Simulation summary

At the GGA-PBEsol level, Sr2IrZnC (strontium iridium zinc carbide) (P4/mmm, no. 123) shows a volume of 22.4 Å^3/atom.

According to PET-OMat-S (machine-learned potential), Y4As3N (Pm-3m, no. 221) has a volume of 22.5 Å^3/atom.

At the WC level, Rb2PdHg2Cl8 (rubidium palladium mercury chloride) (C2/m, no. 12) shows a volume of 26.8 Å^3/atom. Measurements on it find a volume of 27.85 Å³/atom (diffraction).

According to MACE-MPA-0 (machine-learned potential), CuAgCdGeS2Te2 (P1, no. 1) has a volume of 26.4 Å^3/atom.

At the HISS level, V3B2 (vanadium boride) (P4/mbm, no. 127) shows a volume of 9.5 Å^3/atom. Measurements on it find a volume of 10.02 Å³/atom (diffraction).

At the r²SCAN level, TaNb5N10 (Cm) shows a volume of 12.8 Å^3/atom.

At the SevenNet-0 (machine-learned potential) level, CaCd3Zn (I4mm) shows a volume of 24.3 Å^3/atom.

At the OFR2 level, AlPS4 (I-4, no. 82) shows a volume of 22.0 Å^3/atom. Measurements on AlPS4 (P222) find a volume of 23.99 Å³/atom (diffraction).

At the AM05 level, MoTiSiGe3 (C2) shows a volume of 14.7 Å^3/atom.

At the GGA-PBEsol level, Cr3Si-type Nb3Si (-0.5% [110] uniaxial strain) shows a volume of 16.2 Å^3/atom. In experiments on unstrained Nb3Si (Pm-3m), the volume is 18.79 Å³/atom (diffraction).

According to r²SCAN, Lu3Si2N3O4 (I-4m2, no. 119) has a volume of 10.1 Å^3/atom.

According to SG4, wurtzite ZnS (P63mc) has a volume of 19.2 Å^3/atom. Experimentally, it has a volume of 19.81 Å³/atom (diffraction).

At the GGA-PBEsol level, Ti3PtCo2 intermetallic (P4/mmm, no. 123) shows a volume of 13.4 Å^3/atom.

According to HSE12s, SrNi2Si2 (strontium nickel silicide) (I4/mmm, no. 139) (-3.6% (001) biaxial strain) has a volume of 16.5 Å^3/atom.

At the r²SCAN level, antiperovskite Ca3SnO (Pm-3m) (+0.75% biaxial strain in the (111) plane) shows a volume of 22.6 Å^3/atom. In the lab, unstrained Ca3SnO (Pm-3m) shows a volume of 22.59 Å³/atom (diffraction).

At the PET-MAD-S 1.6 (machine-learned potential) level, ZnMoS4 (zinc molybdenum sulfide) (P2/c, no. 13) shows a volume of 21.2 Å^3/atom.

At the r²SCAN level, MgCdZn4O6 (magnesium cadmium zinc oxide) (P3m1, no. 156) shows a volume of 12.5 Å^3/atom.

According to r²SCAN, CuAl2-type Ta2Ni (I4/mcm, no. 140) (+2% (100) biaxial strain) has a volume of 15.8 Å^3/atom. Experimentally, unstrained Ta2Ni (I4/mcm) has a volume of 15.55 Å³/atom (diffraction).

According to HSE, FeCr2S4 (C2/m) (-0.8% biaxial strain in the (001) plane) has a volume of 13.2 Å^3/atom. Experiment gives unstrained FeCr2S4 (Fd-3m) a volume of 17.83 Å³/atom (diffraction).

At the GGA-PBEsol level, BaPtAs2 (barium platinum arsenide) (P2/m, no. 10) shows a volume of 24.5 Å^3/atom.

At the HSE level, GaGeSb (R-3m, no. 166) shows a volume of 27.0 Å^3/atom.

According to r²SCAN, In3GaAlP5 (indium gallium aluminum phosphide) (Cm, no. 8) (P = 4 GPa) has a volume of 22.4 Å^3/atom.

According to GGA-PBEsol, CaCo2Si2 (calcium cobalt silicide) (I4/mmm, no. 139) (+2% [110] uniaxial strain) has a volume of 14.7 Å^3/atom.

According to r²SCAN, CaMg2P2 (calcium magnesium phosphide) (P-3m1, no. 164) (-1.2% [0001] uniaxial strain) has a volume of 21.4 Å^3/atom.

At the r2SCAN+SOC level, In4AlSb5 (R3m) shows a volume of 34.0 Å^3/atom.

At the CAM-B3LYP level, Sr3Ti2PbO9 (P-3m1) shows a volume of 12.8 Å^3/atom.

According to r2SCAN+SOC, Pt6ZnGa (Cmmm) has a volume of 15.0 Å^3/atom.

At the r²SCAN level, CsMg3ZnPAs2 (Pmm2, no. 25) shows a volume of 25.3 Å^3/atom.

At the WC level, Ba2N2Te (C2/m) shows a volume of 26.6 Å^3/atom.

According to GGA-PBEsol, In4As3Bi (Amm2, no. 38) has a volume of 30.5 Å^3/atom.

According to PET-MAD-S 1.6 (machine-learned potential), PtCd2 intermetallic (Fm-3m, no. 225) has a volume of 21.7 Å^3/atom.

At the LAK level, Mo2C (molybdenum carbide) (P-3m1, no. 164) shows a volume of 12.9 Å^3/atom.